Ga2NAs (P-4m2), +4.5% shear strain between [110] and [001] by PET-OMat-S (machine-learned potential) (remark: without LO-TO splitting) → highest zone-center phonon frequency 486 cm⁻¹
Zn2PdPt3Si4 (C2) by DFT-PBEsol → bulk modulus 153 GPa
Sn3Ge4C (P3m1), +2% uniaxial strain along [0001] by revTPSS → calculated band gap 0.00 eV
wurtzite aluminium antimonide by r²SCAN+D3(BJ)+SOC → calculated band gap 1.19 eV [experiment: AlSb (F-43m): band gap 1.58 eV (indirect)]
ScNbFe4 (F-43m) by DFT-HSE06 → calculated band gap 0.00 eV
Mn2FeZn (F-43m) by DFT-r2SCAN → lowest optical phonon at the zone centre (negative if imaginary) 153.8 cm⁻¹
GeSi5 (Imm2), at 2 GPa by DFT-r2SCAN → calculated band gap 0.72 eV
CsLaO2 (P63/mmc) by DFT-HSE06 → calculated band gap 4.26 eV
Ca2In (I4/mmm) by DFT-PBEsol → resistivity at 300 K 24.7 μΩ cm
TiSn2O6 (P-31m) by DFT-PBEsol → volume 11.3 Å³ per atom
ScPtCu2 (P4/mmm), at 10 GPa by DFT-r2SCAN → lattice constant a 3.774 Å, lattice constant c 3.870 Å, density 11.06 g/cm³, mean distance to the nearest neighbour 2.669 Å, mean distance from the Cu site to its 12 nearest neighbours 2.692 Å
Cd2HgZnTe4 (P-4m2) by Stillinger-Weber (force field) → shear modulus (Hill average) 18.34 GPa, Young's modulus (Hill average) 48.44 GPa, elastic constant C11 74.54 GPa, elastic constant C12 27.26 GPa, elastic constant C13 34.66 GPa, elastic constant C33 63.18 GPa
YC2 (C2/m) by DFT-HSE06 → calculated band gap 0.00 eV [experiment: YC2 (I4/mmm): band gap 0 eV (a metal, no gap)]
CsCdTlCl6 (P312), +1.5% biaxial strain in the (0001) plane by rev-vdW-DF2 → volume 34.7 Å³ per atom
Li3Y2ScS3Te3 (P31m) by AM05 → mean electron effective mass 1.11 electron masses
V2TiSiC4 (P3m1), +1.5% uniaxial strain along [0001] by MS-PBEl → volume 11.8 Å³ per atom
CoAgTe4 (P2/m), at 1 GPa by DFT-HSE06 → density of states within about 0.2 eV of the Fermi level 0.280 states/eV per atom
A15 V3Ge (Pm-3n), -2.4% uniaxial strain along [110] by HISS → calculated band gap 0.00 eV [experiment: unstrained V3Ge (A15, Pm-3n): band gap 0 eV (a metal, no gap)]
VFe3 (I4/mmm) by DFT-PBEsol (remark: doubtful) → lowest optical phonon at the zone centre (negative if imaginary) 175.5 cm⁻¹
Fe2Co3Sn (P-3m1), on the lattice of Fe2Co3Ge by vdW-DF-cx → net magnetic moment 1.58 μB per atom
Ga8PAs6Sb (R3m) by DFT-r2SCAN → formation energy -0.41 eV per atom
eta-AuSn4 (Ccce), +3% uniaxial strain along [100], other dimensions held by DFT-PBEsol → density of states within about 0.2 eV of the Fermi level 0.479 states/eV per atom, uniaxial stress, positive in tension 2.614 GPa
MgYAlPb2 (P3m1) by DFT-PBEsol → elastic constant C33 83.56 GPa, elastic constant C44 28.46 GPa, Poisson's ratio (Hill average) 0.293, longitudinal speed of sound in a polycrystal 3.521 km/s, transverse speed of sound in a polycrystal 1.904 km/s, elastic Debye temperature 211.7 K
YCa2SbO6 (R3) by SevenNet-0 (machine-learned potential) → bulk modulus 128 GPa